Simulation summary

With PBE0@PBE, we obtain for ordered Ge0.25Si0.75O2 in P-4m2, No. 115 a theoretical smallest direct gap of 7.535 eV.

With PBEsol, we obtain for CsCl (caesium chloride) in F-43m, No. 216 (remark: without LO-TO splitting) a top optical phonon of 111 cm⁻¹. As measured, CsCl (Pm-3m) has a highest zone-centre phonon of 101 cm⁻¹ (film, far-infrared transmission).

Calculations on GaP (gallium monophosphide) in R-3m, No. 166 (+3.6% biaxial strain parallel to (0001), zero out-of-plane strain) with HSE06@PBE yield a theoretical band gap of 1.46 eV. In the lab, unstrained GaP (F-43m) shows a band gap of 2.26 eV (approximate).

With PBEsol, we obtain for MgSiP2 (magnesium silicon diphosphide) in Pna2_1, No. 33 an energy of formation of -0.41 eV per atom.

Calculations on SrIn in Pm-3m, No. 221 with r²SCAN (remark: doubtful) yield a mean distance to the nearest neighbour of 3.518 Å and a mean distance from the In site to its 8 nearest neighbours of 3.518 Å.

With PBE+SOC, we obtain for a 2D slab of WVS4 (biaxial strain ε_∥ = +0.8%) a work function of 5.87 eV.

Calculations on Ru2Al9 in P2_1/c, No. 14 with PBE yield a bulk modulus of 99 GPa.

With PBE, we obtain for Pd2Ge in P6_3/mmc, No. 194 (at p = 6 GPa) a density of states within about 0.2 eV of the Fermi level of 0.519 states/eV per atom.

With vdW-DF-C09, we obtain for Na2SbNbO6 in R-3, No. 148 an energy of formation of -2.25 eV per atom.

Calculations on cubic perovskite PbSnO3 in Pm-3m with MACE-MPA-0 (machine-learned potential) yield a volume of 14.0 Å³ per atom. Experiment gives PbSnO3 (Fd-3m) a volume of 15.39 Å³/atom (diffraction).

With PBE, we obtain for β-Ge3N4 in P63/m (started as P63/m) (remark: doubtful: it includes the strain energy of another functional's geometry) an energy of formation of -0.02 eV per atom. In experiments on Ge3N4 (phase not stated), the formation enthalpy is -63 kJ/mol, or -0.0933 eV/atom.

Calculations on M'-YTaO4 in P2/c (-0.8% biaxial strain in the (001) plane) with PBEsol yield a volume of 11.9 Å³ per atom. As measured, unstrained YTaO4 (P2/c) has a volume of 12.21 Å³/atom (diffraction).

Calculations on TaNb2MoC3 in R3m with PBE yield a density of 9.716 g/cm³, a mean distance to the nearest neighbour of 2.175 Å, a lattice constant a of 3.132 Å, a lattice constant c of 30.11 Å and a mean distance from the Mo site to its 3 nearest neighbours of 2.106 Å.

With LAK, we obtain for ordered MnGa0.5Al0.5Sn in P4mm, No. 99 (AFM, alternating (110) planes) (remark: doubtful: it includes the strain energy of another functional's geometry) an energy relative to the ferromagnetic start of 67.11 meV per Mn atom.

Calculations on WO3 (tungstic oxide) in P4/nmm, No. 129 with PET-OMAD-S (machine-learned potential) yield a shear modulus (Hill average) of 94.71 GPa, a Young's modulus (Hill average) of 240.2 GPa, an elastic constant C11 of 332.7 GPa, an elastic constant C12 of 194.9 GPa, an elastic constant C13 of 92.58 GPa and an elastic constant C33 of 213.8 GPa.

Calculations on baddeleyite titanium(IV) oxide with r²SCAN yield a volume of 9.7 Å³ per atom. In the lab, TiO2 (P21/c) shows a volume of 8.68 Å³/atom (diffraction).